Simulation summary

Crystal  Space group  System  Method  Remark  Result  measured
orthorhombic CrO₄Ti  #31  (100) surface, 8.7 Å film  r2SCAN meta-GGA  -  electron affinity 5.82 eV  -
hexagonal N₃TaW₂  #190  (101̄0) surface, 13.0 Å film  DFT (PBEsol)  doubtful: it includes the strain energy of another functional's geometry  surface energy 2.51 J/m2  -
NaLi3C4  Pmm2  P substituting for C (3-fold site), 1 in 16  DFT (PBE)  -  net spin moment of the cell 1 μB; largest spin moment on one atom 0.240 μB  -
tetragonal Li₃PS₄  #121  (100) surface, 5.6 Å film  DFT (PBE)  -  electron affinity 3.04 eV  -
monoclinic GeS₂Se₄Sn₂  #8  sheet, 1 layer  HSE06@PBE  -  calculated smallest direct gap 0.988 eV  -
MgCdZn2S4  R3m  -  DFT (PBE)  -  bulk modulus 60 GPa  -
TiWC2  R-3m  (11-20) surface, 4.5 Å film  revPBE  -  density of states within about 0.2 eV of the Fermi level 0.468 states/eV per atom  -
Pt  -  (111) surface, 20.6 Å film  PBE+rVV10L  -  density of states within about 0.2 eV of the Fermi level 1.946 states/eV per atom  -
orthorhombic CN₂Ti₃  #71  -  DFT (PBEsol)  -  lattice constant a 2.992 Å; lattice constant b 4.227 Å; lattice constant c 8.997 Å; density 5.359 g/cm³; mean distance to the nearest neighbour 2.110 Å; shortest distance between two atoms 2.107 Å  -
Li4SiGeO6  Cm  (010) surface, 4.7 Å film  DFT (PBEsol)  -  calculated band gap 4.05 eV  -
AlSb  F-43m  -  HSE06@PBE  -  calculated widest gap near the Fermi level 1.760 eV; calculated gap between filled and empty levels 1.760 eV  band gap 1.6 eV (zincblende, 0 K)
trigonal AlGa₂N₃  #156  N-site O (O(N)) (next to 4 Ga), under +4.5% of biaxial strain in the (0001) plane ({111} on the underlying cubic axes), 1 in 12  DFT (PBE)  doubtful: it includes the strain energy of another functional's geometry  substitution energy -1.16 eV  -
rhombohedral ordered Li₂S₀.₅Se₀.₅  #166  -  DFT (PBE)  -  hole mass (harmonic mean over directions) 0.646 m_e; shear modulus (Hill average) 29.00 GPa; Young's modulus (Hill average) 69.35 GPa; elastic constant C11 76.53 GPa; elastic constant C12 19.20 GPa  -
GaAlNP  P3m1  (11-20) surface, 3.5 Å film  DFT (PBE)  doubtful: it includes the strain energy of another functional's geometry  surface energy 0.35 J/m2  -
orthorhombic O₈SiZr₃  #65  Zr-site Nb (Nb(Zr)) (site 2 of 2), 1 in 6  mBJ  doubtful  calculated widest gap near the Fermi level 1.688 eV  -
hexagonal GaTe  P63/mmc  -  DFT-LDA  -  volume 29.3 Å³/atom  GaTe (C2/m): volume 29.94 Å³/atom (diffraction)